Computed values

HSE06+D3 run on monoclinic C₆H₆BFO₂ [P2₁/c, No. 14], +2% biaxial strain in the (010) plane finished: atomic volume = 9.9 Å^3/atom [measured: unstrained C6H6BFO2 (P21/c): volume 10.13 Å³/atom (294 K, diffraction)]
EAM (force field) run on cubic Pd (palladium) [Fm3̄m, No. 225] finished: Hill shear modulus = 49.38 GPa, VRH-averaged elastic modulus E = 136.6 GPa, single-crystal elastic constant C11 = 232.8 GPa, single-crystal elastic constant C12 = 175.7 GPa, single-crystal elastic constant C44 = 71.30 GPa, ν_H = 0.383 [measured: shear modulus 46 GPa, Young's modulus 124 GPa (in tension), C11 227.1 GPa (single crystal, 300 K), C12 176 GPa (cubic, single crystal), C44 71.7 GPa (single crystal), Poisson's ratio 0.39 (296 K, annealed)]
HSE run on naquite (iron monosilicide), +3% uniaxial strain along [110], other dimensions held finished: theoretical band gap = 1.44 eV [measured: unstrained FeSi (cubic, P213): band gap 0.06 eV (approximate, below 100 K; gap closes at higher temperature)]
MACE-MPA-0 (machine-learned potential) run on monoclinic Mg₂Ni₂Si₃ [C2/m, No. 12] finished: compression modulus = 106 GPa
HSE run on monoclinic Ag₂CuSiS₂Se₂ [C2, No. 5] finished: theoretical band gap = 0.00 eV
r²SCAN run on AlB2-type zirconium diboride, -2% uniaxial strain along [1-100] finished: atomic volume = 10.1 Å^3/atom [measured: unstrained ZrB2 (P6/mmm): volume 10.18 Å³/atom (diffraction)]
LDA (VWN) run on B19 TiPd [Pmma], -3.6% uniaxial strain along [100] finished: theoretical band gap = 0.00 eV
GGA-PBEsol run on Heusler TiFe₂Ga, -1.5% biaxial strain in the (001) plane finished: net spin moment = 0.22 μB per atom
SevenNet-0 (machine-learned potential) run on monoclinic TiMnO₄ [P2₁/c, No. 14] finished: lowest zone-center optical phonon frequency (negative if imaginary) = 69.44 1/cm
PET-OMat-S (machine-learned potential) run on monoclinic Fe₂Co₅Ni₅ [C2/m, No. 12], +0.5% biaxial strain in the (010) plane finished: strain-induced change in total energy = 0.405 meV/atom, mean biaxial stress (tension positive) = 1.130 GPa
HSE run on Ti6RuRh [I4/mmm], on the lattice of Zr6RuRh finished: theoretical band gap = 0.00 eV
GGA-PBEsol run on GeSb₂Te₄ (GST124), two-dimensional (2D) nanosheet, -2% uniaxial strain along a shortest lattice vector (remark: doubtful) finished: ionization potential (IP) = 4.93 eV
GAM run on In8Al2AsPSb8 [C222] (remark: doubtful: it includes the strain energy of another functional's geometry) finished: E_form = 0.07 eV per atom
PET-OMat-S (machine-learned potential) run on DyAuPd4 [F-43m] (remark: without LO-TO splitting) finished: top zone-centre optical mode = 290 1/cm
GGA-PBEsol run on Ba2V2O5 [P4/mmm] finished: electronic density of states near the Fermi level (within about 0.2 eV) = 0.426 states/eV per atom
r²SCAN run on rhombohedral NiAu₂Sn₄ [R3̄m, No. 166] finished: atomic volume = 22.0 Å^3/atom
GGA-PBEsol run on tetragonal Ta₂NbAl₅ [I4/mmm, No. 139] finished: single-crystal elastic constant C33 = 211.9 GPa, single-crystal elastic constant C44 = 106.4 GPa, ν_H = 0.283
r²SCAN run on tetragonal Fe₇Ga [I4/mmm, No. 139] finished: E_form = -0.06 eV per atom
GGA-PBEsol run on tetragonal V₃Ru₂Fe [P4/mmm, No. 123], at 12 GPa finished: atomic volume = 12.1 Å^3/atom
r²SCAN+D3(BJ) run on C5H8Cl8V2O5 [P21/c] finished: harmonic mean of the directional hole effective masses = 5.302 m_e, Hill shear modulus = 4.35 GPa, VRH-averaged elastic modulus E = 11.44 GPa, ν_H = 0.315
r²SCAN run on monoclinic Mo₆MnFeAl₄C₄ [Cm, No. 8], +0.8% uniaxial strain along [010] (remark: doubtful) finished: atomic volume = 12.7 Å^3/atom
MGGAC run on Rb2CuNiCl6 [P-3m1], -1% biaxial strain in the (0001) plane finished: net spin moment = 0.30 μB per atom
SevenNet-0 (machine-learned potential) run on SrCaHf2O6 [P4/mmm] finished: Hill shear modulus = 90.14 GPa, VRH-averaged elastic modulus E = 229.2 GPa, single-crystal elastic constant C11 = 341.8 GPa, single-crystal elastic constant C12 = 82.05 GPa, single-crystal elastic constant C13 = 79.78 GPa, single-crystal elastic constant C33 = 338.4 GPa
DFT-LDA run on rhombohedral COS (carbonyl sulfide) [R3m, No. 160], at 3 GPa (remark: without LO-TO splitting) finished: top zone-centre optical mode = 2027 1/cm [measured: COS (R3m): highest zone-centre phonon 2004 cm⁻¹ (film, 65 K, infrared transmission at normal incidence)]